Calculated properties

When La3Zn2Ga9 (Immm) is calculated with DFT-r2SCAN, the G-modulus is 45.3 GPa, the E-modulus is 112 GPa, the Poisson coefficient is 0.24, the mass density is 6.90 g/cm3, the bulk modulus under hydrostatic loading is 72.5 GPa and the elastic anisotropy (universal index) is 0.30. We ran r2SCAN+rVV10 on IST (I4/mmm, No. 139) and found that its G-modulus is 26.5 GPa, its E-modulus is 68.2 GPa, its Poisson coefficient is 0.29, its mass density is 6.93 g/cm3, its bulk modulus under hydrostatic loading is 53.8 GPa and its elastic anisotropy (universal index) is 0.53. We ran DFT-r2SCAN on Hf6CrSi2 (P-62m, No. 189) and found that its G-modulus is 67.6 GPa, its E-modulus is 171 GPa, its Poisson coefficient is 0.27, its mass density is 11.4 g/cm3, its bulk modulus under hydrostatic loading is 122 GPa and its elastic anisotropy (universal index) is 0.95. When Gd2Co2Al (Immm, No. 71) is calculated with DFT-r2SCAN, the G-modulus is 30.3 GPa, the E-modulus is 80.7 GPa, the Poisson coefficient is 0.33, the mass density is 7.94 g/cm3, the bulk modulus under hydrostatic loading is 78.0 GPa and the elastic anisotropy (universal index) is 0.22. We ran r2SCAN+rVV10 on chalcostibite copper antimony disulfide and found that its G-modulus is 30.8 GPa, its E-modulus is 78.1 GPa, its Poisson coefficient is 0.27, its mass density is 5.04 g/cm3, its bulk modulus under hydrostatic loading is 55.1 GPa and its elastic anisotropy (universal index) is 0.22. Measurements on it find a density of 5.011 g/cm³ (chalcostibite, calculated from X-ray cell) and a bulk modulus of 49 GPa (single crystal, synchrotron single-crystal XRD in neon). When NbPt6Zn (P4/mmm, No. 123) is calculated with DFT-r2SCAN, the G-modulus is 94.8 GPa, the E-modulus is 253 GPa, the Poisson coefficient is 0.33, the mass density is 18.1 g/cm3, the bulk modulus under hydrostatic loading is 250 GPa and the elastic anisotropy (universal index) is 0.32. We ran DFT-r2SCAN on Ta3Fe7NiPt (P3m1, No. 156) and found that its G-modulus is 85.0 GPa, its E-modulus is 221 GPa, its Poisson coefficient is 0.30, its mass density is 12.6 g/cm3, its bulk modulus under hydrostatic loading is 182 GPa and its elastic anisotropy (universal index) is 0.23. When TiTa4S10 (R3m, No. 160) is calculated with r2SCAN+rVV10, the G-modulus is 29.9 GPa, the E-modulus is 75.3 GPa, the Poisson coefficient is 0.26, the mass density is 6.17 g/cm3, the bulk modulus under hydrostatic loading is 37.6 GPa and the elastic anisotropy (universal index) is 6.4. We ran r2SCAN+rVV10 on Rb2Hg2PdCl8 (C2/m) and found that its G-modulus is 9.4 GPa, its E-modulus is 24.2 GPa, its Poisson coefficient is 0.28, its mass density is 4.58 g/cm3, its bulk modulus under hydrostatic loading is 18.3 GPa and its elastic anisotropy (universal index) is 0.51. When CuAu3 (P4/mmm) is calculated with DFT-r2SCAN, the G-modulus is 23.5 GPa, the E-modulus is 67.2 GPa, the Poisson coefficient is 0.43, the mass density is 16.9 g/cm3, the bulk modulus under hydrostatic loading is 154 GPa and the elastic anisotropy (universal index) is 1.3. We ran DFT-r2SCAN on ZrNb2Ga2 (P4/mbm, No. 127) and found that its G-modulus is 100 GPa, its E-modulus is 247 GPa, its Poisson coefficient is 0.23, its mass density is 7.84 g/cm3, its bulk modulus under hydrostatic loading is 155 GPa and its elastic anisotropy (universal index) is 0.14. When Ta2RuTe4 (P-1, No. 2) is calculated with r2SCAN+rVV10, the G-modulus is 19.6 GPa, the E-modulus is 51.4 GPa, the Poisson coefficient is 0.31, the mass density is 8.80 g/cm3, the bulk modulus under hydrostatic loading is 44.8 GPa and the elastic anisotropy (universal index) is 3.7.